Computed values

Within HSE06+D3, 16H polytype of CdI2 (space group P63mc) is found to have a volume of 37.2 Å³ per atom. Experiment gives CdI2 (P63mc) a volume of 35.47 Å³/atom (diffraction).
Within MACE-MPA-0 (machine-learned potential), filled beta-Mn-type Mo₃Pt₂N is found to have a volume of 13.6 Å³ per atom.
VNbO₄ (space group #35) was studied in PBEsol, where its volume equals 10.8 Å³ per atom.
AcZn₂VN₄ (space group #121) was studied in r2SCAN, where its volume equals 13.2 Å³ per atom.
AlIn3Se10 (space group P1) was studied in rev-vdW-DF2, where its volume equals 27.0 Å³ per atom.
Al₃N₂P (space group #36) was studied in HSE06, where its volume equals 12.9 Å³ per atom.
Nb₂Ru₂Al (space group #12) was studied in PBEsol, where its volume equals 16.0 Å³ per atom.
Within r²SCAN+D3(BJ), CaMnReO₈ (space group #8) is found to have a volume of 14.9 Å³ per atom.
Hf₄MoPd (space group #123) was studied in r²SCAN+D3(BJ), where its volume equals 18.9 Å³ per atom.
Within PBEsol, BaAg3Sb2 (space group C2/m) is found to have a volume of 24.9 Å³ per atom.
Within r2SCAN, Ba₄SeSTe₂ (space group #25) is found to have a volume of 39.4 Å³ per atom.
Ta₃W₂Mo₃ (space group #71) was studied in PET-OMat-S (machine-learned potential), where its volume equals 16.7 Å³ per atom.